BaCaC2O6 [P21/m] / DFT-HSE06 / calculated smallest direct gap 6.835 eV
Rb2AgRhCl6(10-10) slab [#164], 12.0-Å-thick slab / DFT-HSE06 / calculated smallest direct gap 3.234 eV
KIrS2(11-20) slab [#160], 16.6-Å-thick slab / DFT-HSE06 / calculated smallest direct gap 1.451 eV
IrBiP [#14] / DFT-HSE06 / calculated smallest direct gap 0.616 eV / directionally averaged hole effective mass (harmonic mean) 0.339 m_0
Pb2Cd2S3Te [#8] / HSEsol+SOC / calculated smallest direct gap 1.154 eV / directionally averaged hole effective mass (harmonic mean) 0.512 m_0
rock-salt KBr [Fm-3m], (001) surface, 16.4 Å film / SCAN / calculated smallest direct gap 5.095 eV [observed: bulk KBr (rock salt, Fm-3m): band gap 7.4 eV (mostly low-temperature values)]
PbCdSn2S4 [#6] / DFT-HSE06 / calculated smallest direct gap 0.601 eV / directionally averaged hole effective mass (harmonic mean) 0.222 m_0
Pb2CdS3 [#44] / DFT-PBEsol / calculated smallest direct gap 0.887 eV
Cd4Se3Te(11-20) slab [#160], 6.6-Å-thick slab / HISS / calculated smallest direct gap 2.560 eV
Cu2SnBr6 [#148], 2D form, 3 monolayers / HISS / calculated smallest direct gap 2.172 eV
TlGeF2Br [#11], 2D form, 2 monolayers / DFT-HSE06 (remark: doubtful: the cell may not be fully relaxed) / calculated smallest direct gap 3.335 eV
SrCuSF(100) slab [#129], 9.7-Å-thick slab / HISS / calculated smallest direct gap 3.059 eV [observed: bulk SrCuSF (P4/nmm): band gap 3.1 eV]